| Crystal | Symmetry | Case | Theory | Remark | Result | experiment |
|---|---|---|---|---|---|---|
| Mg$_{2}$Fr$_{4}$Se$_{3}$O | Cm | - | r²SCAN | - | computed minimum vertical band gap 2.302 eV | - |
| CrRh2Pb | I4/mmm | +1% biaxial strain in the (001) plane | PBEsol+DMFT | - | computed E$_{gap}$ 0.00 eV | - |
| carbon dioxide (CO$_{2}$) | Cc | - | HSE | - | calculated density 3.095 g/cm^3; average nearest-neighbour interatomic distance 1.379 Å; unit-cell parameter a 4.047 Å; lattice parameter b 6.955 Å; cell length c 6.714 Å; conventional unit-cell parameter β 91.53 ° | CO2 (solid, Pa-3): density = 1582 kg/m³ (183 K) |
| Sr4SSe3 | Cmmm | on the lattice of Ba4SSe3 | PET-OMAD-S (machine-learned potential) | - | incompressibility 23 GPa | - |
| zircon-type bismuth vanadium tetraoxide | - | - | r²SCAN | - | hole effective mass (harmonic mean over directions) 0.770 mₑ; G$_{Hill}$ 37.71 GPa; polycrystalline Young's modulus (Hill) 102.8 GPa; elastic stiffness c11 208.8 GPa; elastic stiffness c12 46.97 GPa | - |
| SnAg$_{2}$BaSe$_{3}$Te | P1 | -3% (001) biaxial strain | GGA-PBEsol | - | onset energy of strong light absorption (abs. coeff. 10/μm) 1.535 eV; reflectance at 589 nm 39.17 %; refractive index at 589 nm 3.928; extinction coefficient at 589 nm 1.242; refractive index at 193 nm 1.466; extinction coefficient at 193 nm 2.013 | - |
| Rb3K2LiSb2 | R-3m | - | GGA-PBEsol | - | elastic stiffness c33 31.05 GPa; elastic stiffness c44 2.90 GPa; VRH Poisson's ratio 0.296; polycrystalline longitudinal sound velocity 2.595 km s⁻¹; isotropic aggregate V$_{S}$ 1.396 km s⁻¹; Debye characteristic temperature from elastic data 137.3 K | - |
| magnesium lead chloride Mg$_{2}$PbCl$_{6}$ | P$\bar{3}$1m | +3% biaxial strain in (0001), no Poisson relaxation | HSE | - | computed minimum vertical band gap 5.186 eV; E$_{strained}$ − E$_{unstrained}$ 12.45 meV per atom; avg. in-plane stress (+ = tension) 2.497 GPa | - |
| intermetallic FeCo$_{2}$Ga | P4/mmm | - | GGA-PBEsol | - | elastic stiffness c12 96.56 GPa; elastic stiffness c13 184.9 GPa; elastic stiffness c33 248.5 GPa; elastic stiffness c44 147.2 GPa; highest spin magnetic moment among all atomic sites 2.725 μB; magnetocrystalline anisotropy per atom (positive favours an easy axis over an easy plane) -0.055 meV per atom | - |
| CdFeGe$_{2}$As$_{4}$ | I$\bar{4}$ | - | PBEsol+DMFT | - | largest local d moment surviving at long times in the paramagnet 2.834 μB; highest instantaneous on-site magnetic moment of the d electrons 2.961 μB | - |
| ZrHf$_{2}$SiO$_{8}$ | P$\bar{4}$2m | - | HSE | - | onset energy of strong light absorption (abs. coeff. 10/μm) 6.870 eV; reflectance at 589 nm 11.65 %; refractive index at 589 nm 2.036; extinction coefficient at 589 nm 0.000; refractive index at 193 nm 2.506; extinction coefficient at 193 nm 0.070 | - |
| intermetallic Ir$_{2}$AgCu$_{3}$Al$_{2}$ | R3m | -2% (0001) biaxial strain | PET-MAD-S 1.6 (machine-learned potential) | - | E$_{strained}$ − E$_{unstrained}$ 12.53 meV per atom; avg. in-plane stress (+ = tension) -7.725 GPa | - |
| intermetallic Mg$_{2}$Hf$_{2}$Sc | I4/mmm | - | DFT-LDA | - | N(E) within ~0.2 eV of E$_{F}$ 0.820 states/eV per atom | - |
| intermetallic Mn$_{3}$CuAl$_{4}$ | Pmmm | - | MS-B86bl | doubtful: it includes the strain energy of another functional's geometry | heat of formation -0.22 eV per atom | - |
| intermetallic Zr$_{2}$PdCu$_{3}$Al$_{2}$ | P3m1 | - | r²SCAN | - | N(E) within ~0.2 eV of E$_{F}$ 0.367 states/eV per atom | - |
| FeRh2S4 | P-1 | on the lattice of FeRh2Se4 | PBEsol+DMFT | - | largest local d moment surviving at long times in the paramagnet 3.032 μB; highest instantaneous on-site magnetic moment of the d electrons 3.156 μB | - |
| lead(II) carbonate (PbCO$_{3}$) | Pmmn | at the lattice parameters of BaCO$_{3}$ | r²SCAN | doubtful | hole effective mass (harmonic mean over directions) 2.768 mₑ | - |
| CuZnO2 | P3m1 | - | RPA@r²SCAN | - | heat of formation -1.05 eV per atom | - |
| CrNi5 | P4/mmm | - | MEAM (force field) | - | minimum optical phonon frequency ω$_{min}$ at the Γ point (imaginary modes negative) 106.5 1/cm | - |
| C$_{4}$H$_{9}$PO$_{4}$Se | Pc | under 2 GPa | evGW@r²SCAN | - | computed minimum vertical band gap 7.256 eV | - |
| intermetallic CrPd$_{3}$ | I4/mmm | -0.8% (001) biaxial strain | r²SCAN | - | N(E) within ~0.2 eV of E$_{F}$ 1.240 states/eV per atom; spin polarization near E$_{F}$ 66.01 %; highest spin magnetic moment among all atomic sites 3.513 μB | - |
| MnCu$_{2}$SiSSe$_{3}$ | Cm | at the lattice parameters of Cu$_{2}$CdSiSSe$_{3}$ | PBE0 | - | computed E$_{gap}$ 2.54 eV | - |
| intermetallic CoRh$_{6}$Au | P4/mmm | - | HSE | not the ground state; doubtful: it includes the strain energy of another functional's geometry | heat of formation 0.06 eV per atom | - |
| vanadium lead oxide VPbO$_{2}$ | R$\bar{3}$m | two-up, two-down spin sequence | GGA-PBEsol | - | average nearest-neighbour interatomic distance 2.139 Å | - |
| intermetallic AuCu$_{5}$Sn$_{2}$ | Pmm2 | - | TPSS | doubtful: it includes the strain energy of another functional's geometry | heat of formation -0.04 eV per atom | - |
| intermetallic Sr$_{4}$CaZn | P4/mmm | -3.6% biaxial strain in (001), no Poisson relaxation | AM05 | - | N(E) within ~0.2 eV of E$_{F}$ 0.887 states/eV per atom | - |
| intermetallic MnIrCoAl | F$\bar{4}$3m | - | GAM | - | N(E) within ~0.4 eV of E$_{F}$ 0.902 states/eV per atom; spin polarization near E$_{F}$ -4.48 %; highest spin magnetic moment among all atomic sites 3.363 μB | - |
| barium scandium tin oxide Ba$_{2}$Sc$_{2}$Sn$_{2}$O | I4/mmm | - | DFT-LDA | - | incompressibility 48 GPa | - |
| magnesium zinc tin antimonide MgZnSn$_{2}$Sb$_{4}$ | I$\bar{4}$ | - | DFT-LDA | - | computed minimum vertical band gap 0.176 eV | - |
| intermetallic Ta$_{4}$Ir | I4/m | - | HSE | - | mean atomic volume 17.1 A^3/atom | - |
| UFe4Si4 | I4/m | - | GGA-PBEsol | not the ground state | unit-cell parameter a 7.564 Å; cell length c 4.132 Å; calculated density 8.060 g/cm^3; average nearest-neighbour interatomic distance 2.319 Å; longest U–neighbour distance in the first coordination sphere 3.145 Å | - |
| TaSe2 | Fmm2 | -1% biaxial strain in the (010) plane | r²SCAN+D3(BJ) | - | mean atomic volume 22.0 A^3/atom | unstrained TaSe2 (P63/mmc): volume = 21.58 Å³/atom (diffraction) |